Computed values

- Cd3Zn2STe4 (Cm): LDA theoretical lowest direct bandgap 0.493 eV
- chalcopyrite AgAlS2 (I-42d): PBEsol cell volume per atom 20.7 A^3/atom [measured: volume = 20.80 Å³/atom (diffraction)]
- rhombohedral SnGe3 (R-3m, #166), uniaxial [11-20] strain of +2%: SevenNet-l3i5 (machine-learned potential) ΔE vs. the undeformed cell 1.635 meV/atom, longitudinal stress in uniaxial tension (+) or compression (−) 0.997 GPa
- orthorhombic SnCdPAs (I212121, #24): r2SCAN v_t (polycrystal) 2.348 km/s, θ_D from the mean sound velocity 260.4 K
- monoclinic InTl2K3I6 (Cm, #8): PBEsol average electron effective mass 0.34 mₑ
- cubic TcLiF6 (Fm-3m, #225): PBEsol theoretical VBM–CBM gap 0.00 eV
- tetragonal CdMgSi2As4 (I-4, #82): HSE06 theoretical VBM–CBM gap 1.88 eV
- monoclinic HfZn2O4 (C2/m, #12), (010) biaxial strain, ε = +1%: r²SCAN+D3(BJ)-ATM ΔE vs. the undeformed cell 1.767 meV/atom, avg. in-plane stress (+ = tension) 2.261 GPa
- CdYAl (P63/mmc): HSE06 (remark: without LO-TO splitting) highest phonon wavenumber at q = 0 (without LO–TO splitting) 281 cm⁻¹
- Cu2STe (R3m): mBEEF enthalpy of formation -0.13 eV atom⁻¹
- AlPTe3Se (P1): r2SCAN average electron effective mass 0.50 mₑ
- tetragonal HgZn4O5 (I4/m, #87): PBEsol enthalpy of formation -1.07 eV atom⁻¹
- rhombohedral GaAgNiSr (R3m, #160): MACE-MPA-0 (machine-learned potential) cell volume per atom 22.5 A^3/atom
- rhombohedral Al2MgB6 (R-3m, #166): PET-OMAD-S (machine-learned potential) bulk modulus B_0 161 GPa
- Sn2Pt2S6TeSe (Cm): BEEF-vdW enthalpy of formation -0.39 eV atom⁻¹
- orthorhombic GaAl2Mo3Sb3 (Fmm2, #42): r2SCAN cell volume per atom 17.1 A^3/atom
- Li2InBiCl6 (R-3): PBEsol (remark: without LO-TO splitting) highest phonon wavenumber at q = 0 (without LO–TO splitting) 277 cm⁻¹
- orthorhombic AuAgBaSe2 (Cmme, #67): PET-OMAD-S (machine-learned potential) frequency of the lowest Γ-point optical mode (negative values denote imaginary frequencies) 11.29 cm⁻¹
- cubic GaNiPdTi (F-43m, #216): HSE12s (remark: without LO-TO splitting) highest phonon wavenumber at q = 0 (without LO–TO splitting) 235 cm⁻¹
- tetragonal NaKSe (P4/nmm, #129): r2SCAN static dielectric constant 8.0
- cubic LiBC4P4 (P-43m, #215): HSE06 (remark: without LO-TO splitting) highest phonon wavenumber at q = 0 (without LO–TO splitting) 1530 cm⁻¹
- A15 AuNb3, (111) biaxial strain, ε = +1.5%: HSE06 electronic density of states near the Fermi level (within about 0.2 eV) 1.235 states/eV per atom, ΔE vs. the undeformed cell 4.278 meV/atom, avg. in-plane stress (+ = tension) 2.983 GPa
- rhombohedral MgPbC2O6 (R-3, #148), at the lattice parameters of BaMgC2O6: PET-OMat-S (machine-learned potential) (remark: without LO-TO splitting) highest phonon wavenumber at q = 0 (without LO–TO splitting) 1360 cm⁻¹
- tetragonal CdTl2F4 (I4/mmm, #139), at the lattice parameters of Tl2ZnF4: PBEsol (remark: without LO-TO splitting) highest phonon wavenumber at q = 0 (without LO–TO splitting) 636 cm⁻¹
- rhombohedral Zr4Ti (R-3m, #166): LDA cell volume per atom 20.1 A^3/atom
- trigonal TlPbRbBr6 (P312, #149), (11-20) biaxial strain, ε = -0.75%: GW (G0W0 from r²SCAN) theoretical lowest direct bandgap 3.679 eV
- hexagonal ZnHf2N (P63/mmc, #194), at 1.5 gigapascals: PBEsol (remark: without LO-TO splitting) highest phonon wavenumber at q = 0 (without LO–TO splitting) 563 cm⁻¹
- K2NiF4-type Ca2SiO4: B3PW91 theoretical lowest direct bandgap 7.239 eV
- monoclinic SrS2 (C2/c, #15): HSE12 theoretical VBM–CBM gap 2.90 eV [measured: SrS2 (C2/c): band gap = 2.47 eV (nanostructure, diffuse reflectance)]
- Tl2LiIrCl6 (I4/m): LDA average electron effective mass 0.74 mₑ
- C40 NbSi2: r²SCAN+rVV10 enthalpy of formation -0.56 eV atom⁻¹ [measured: formation enthalpy = -32.1 kcal/mol (298 K)]
- monoclinic NbO2F (Cc, #9): SCAN+rVV10 cell volume per atom 13.9 A^3/atom